Simulation summary

orthorhombic ordered Ge0.5Si0.5O2 (space group Cmmm) was studied in HSE03, where its calculated minimum direct energy gap equals 4.678 eV.

Within DFT-PBEsol, tetragonal LaLiOS (space group P4/nmm) (constrained to the NdLiOS lattice) is found to have a calculated minimum direct energy gap of 3.055 eV.

Within B3LYP, BeSeO4 (space group I-4) (on the lattice of BeSO4) is found to have a calculated minimum direct energy gap of 6.787 eV.

Within GW (G0W0 from PBE), trigonal zinc silicon nitride (ZnSiN2) (space group P3m1) ((0001) in-plane biaxial strain of +2.25%, no out-of-plane cell relaxation) is found to have a calculated minimum direct energy gap of 1.179 eV.

orthorhombic ordered SnSe0.5Te0.5 (space group Amm2) (-1.5% biaxial strain parallel to (001)) was studied in PBE0 (remark: doubtful), where its calculated minimum direct energy gap equals 1.122 eV.

Within PBE+D2, orthorhombic tridymite (silicon(IV) oxide) (space group C2221) (ε = +2.4% along [100], all other strain components zero) is found to have a calculated minimum direct energy gap of 5.482 eV. When unstrained SiO2 (P42/mnm) is measured, the optical gap is 8.75 eV (single crystal, 290 K, optical absorption threshold).

hexagonal HfSiC2 (space group P63mc) was studied in optB88-vdW, where its calculated minimum direct energy gap equals 1.090 eV.

Within GW (G0W0 from PBE), orthorhombic AuBiCl4 (space group Cmmm) is found to have a calculated minimum direct energy gap of 1.860 eV.

tetragonal Rb2TaNbO6 (space group P4/mmm) (constrained to the K2TaNbO6 lattice) was studied in DFT-PBE, where its calculated minimum direct energy gap equals 2.078 eV.

Within mBJ, orthorhombic ZrSi2O6 (space group C222) is found to have a calculated minimum direct energy gap of 6.441 eV.

tetragonal SrAl2HfO6 (space group P4/mmm) (under 1.5 GPa) was studied in DFT-r2SCAN, where its calculated minimum direct energy gap equals 3.162 eV.

tetragonal ScGaP2O8 (space group P-4) was studied in DFT-HSE06, where its calculated minimum direct energy gap equals 6.865 eV.

Within HSE06@PBE, zinc-blende aluminium nitride is found to have a calculated minimum direct energy gap of 5.337 eV. When AlN (F-43m) is measured, the smallest direct gap is 5.93 eV (film, spectroscopic ellipsometry).

orthorhombic ordered SnS0.5Se0.5 (space group Pmn21) (under 1.5 GPa) was studied in DFT-HSE06, where its calculated minimum direct energy gap equals 1.229 eV.

Within GFN1-xTB (tight binding), rhombohedral GeSi6 (space group R3m) (+2% biaxial strain parallel to (0001)) is found to have a calculated minimum direct energy gap of 0.896 eV.

Within GW (G0W0 from PBE), rhombohedral Hf2ZrS6 (space group R-3) (-1% biaxial strain parallel to (0001)) is found to have a calculated minimum direct energy gap of 2.203 eV.

tetragonal BVO4 (space group I-4) (ε = +1.6% along [110], all other strain components zero) was studied in DFT-PBEsol, where its calculated minimum direct energy gap equals 2.958 eV.

monoclinic Li4ScNbN4 (space group P2/m) was studied in DFT-HSE06, where its calculated minimum direct energy gap equals 1.935 eV.

zinc-blende SiGe (space group F-43m) was studied in PBEsol0, where its calculated minimum direct energy gap equals 3.472 eV.

Within PBE+D3(BJ), hexagonal ordered GaSe0.5S0.5 (space group P-6m2) is found to have a calculated minimum direct energy gap of 1.019 eV.

aluminium arsenide (AlAs) (-0.5% biaxial strain parallel to (001)) was studied in HSE06@PBE, where its calculated minimum direct energy gap equals 2.567 eV. Experiment gives unstrained AlAs (zincblende, F-43m) a smallest direct gap of 3.03 eV (300 K, excitonic gap, high impurity content, photoluminescence).

orthorhombic CdZnSeS (space group Pmm2) ((001) in-plane biaxial strain of -3%, no out-of-plane cell relaxation) was studied in PBE+D4, where its calculated minimum direct energy gap equals 1.067 eV. Experiment gives Cd0.5Zn0.5S0.5Se0.5 (wurtzite, P63mc) a band gap of 2.45 eV (film, 300 K, optical transmission).

tetragonal Sr2HfSnO6 (space group I4/m) (constrained to the Sr2TiSnO6 lattice) was studied in AM05, where its calculated minimum direct energy gap equals 4.869 eV.

HgAl2S4 (space group I-4) (at 2 GPa) was studied in DFT-PBEsol, where its calculated minimum direct energy gap equals 2.262 eV.

Within HSE06@PBE, tetragonal CsNaPb2Br6 (space group P4/mmm) is found to have a calculated minimum direct energy gap of 2.147 eV.

Rb2Pt3S4 (space group Fmmm) (on the lattice of Rb2Ni3S4) was studied in DFT-PBEsol, where its calculated minimum direct energy gap equals 0.748 eV.

H (space group I4/mmm) (+2.4% uniaxial strain along [001]) was studied in DFT-HSE06, where its calculated minimum direct energy gap equals 11.26 eV. In experiments on unstrained H2 (solid, P63/mmc), the optical gap is 11.1 eV (solid hydrogen, absorption edge, approximate).

Within DFT-PBE, tetragonal SrPbTi2O6 (space group I-42m) is found to have a calculated minimum direct energy gap of 2.001 eV.

Within HSE06@PBE, WO2F2 (space group Pmc21) (+2% biaxial strain in the (100) plane) is found to have a calculated minimum direct energy gap of 4.980 eV.

tetragonal HfSnO4 (space group I41md) (under 15 GPa) was studied in BLYP, where its calculated minimum direct energy gap equals 2.492 eV.

Within AM05, trigonal YGaN2 (space group P3m1) (under 3 GPa) is found to have a calculated minimum direct energy gap of 1.146 eV.

Sc3AlN4 (space group R-3m) (-1.5% uniaxial strain along [11-20], other dimensions held) was studied in revPBE, where its calculated minimum direct energy gap equals 1.431 eV.